Computed values

## PtAu8Ag6 (R-3), V(Au)× defect (next to 6 Ag and 7 Au), periodic cell with 30 atoms
DFT (r2SCAN) results
mean outward shift of the defect site's first shell of neighbours: -0.092 Å
largest shift of a host atom: 0.308 Å

## hcp Sn (P63/mmc)
PET-OMAD-S (machine-learned potential) results
volume: 26 Å³ per atom
experiment: Sn (I41/amd): volume 27.06 Å³/atom (298 K, diffraction)

## Y3Pt2AuZn3 (P-62m), (10-10) surface, 12.6 Å film
DFT (r2SCAN) results
surface energy: 1.6 J/m²

## HfTe (P4/nmm), 2D sheet, 1L
HSE06+D3(BJ) results
remark: doubtful: it includes the strain energy of another functional's geometry
formation energy: -0.6 eV per atom

## Sn2CdS3 (I4/mmm)
r2SCAN+SOC results
volume: 24 Å³ per atom

## lithium niobate-type MgTiO3
PBEsol+U results
computed widest gap near the Fermi level: 3.866 eV
computed gap between filled and empty levels: 3.866 eV
experiment: MgTiO3 (R-3): band gap 3.7 eV (298 K)

## Hf2NbVN4 (Cm)
DFT (PBEsol) results
volume: 11 Å³ per atom

## TiMo8 (C2/m)
DFT (LDA) results
computed band gap: 0.0 eV

## Y3ZnN (Cmcm)
SevenNet-0 (machine-learned potential) results
shear modulus (Hill average): 20.39 GPa
Young's modulus (Hill average): 54.85 GPa
Poisson's ratio (Hill average): 0.345
longitudinal speed of sound in a polycrystal: 4.013 km/s
transverse speed of sound in a polycrystal: 1.952 km/s
elastic Debye temperature: 234.9 K

## Sn5SiN8 (R-3m)
hybrid DFT (HSE06) results
density: 7.144 g/cm³
mean distance to the nearest neighbour: 2.023 Å
lattice constant a: 6.233 Å
lattice constant c: 15.21 Å
mean distance from Si to its 4 nearest neighbours: 1.985 Å
mean distance from Sn to its 4 nearest neighbours: 2.116 Å

## TaVGe (Pnma), (010) surface, 3.4 Å film
DFT (PBEsol) results
work function: 4.1 eV

## Al6SO2Se6 (Imm2)
MACE-MPA-0 (machine-learned potential) results
shear modulus (Hill average): 22.07 GPa
Young's modulus (Hill average): 53.64 GPa
highest zone-centre vibration of the computed cell: 939.0 cm⁻¹
energy of mixing from Al2SSe2 and Al2OSe2 in the Imm2 structure: -0.130 meV/atom
Poisson's ratio (Hill average): 0.215
longitudinal speed of sound in a polycrystal: 4.346 km/s

## Fe3Pt5 (C2/c)
DFT (PBEsol) results
density of states within about 0.4 eV of the Fermi level: 0.853 states/eV per atom
spin polarisation near the Fermi level: -37.55 %
largest spin moment on one atom: 3.091 μB

## Ti2ZrMoSe8, V(Ti)× defect in a sheet, periodic cell with 24 atoms
DFT (r2SCAN) results
density of states within about 0.4 eV of the Fermi level: 0.293 states/eV per atom
net spin moment of the cell: 0.000 μB
largest spin moment on one atom: 0.000 μB

## SrPb2SnTe4 (P4/mmm), Sn(Te)× defect (next to 2 Pb and 4 Sn), periodic cell with 32 atoms
hybrid DFT (HSE06) results
computed widest gap near the Fermi level: 0.536 eV
computed gap between filled and empty levels: 0.000 eV

## Cs2LiFeCl6 (Fm-3m)
r2SCAN+rVV10 results
remark: not the ground state; doubtful
electron effective mass: 3.78 electron masses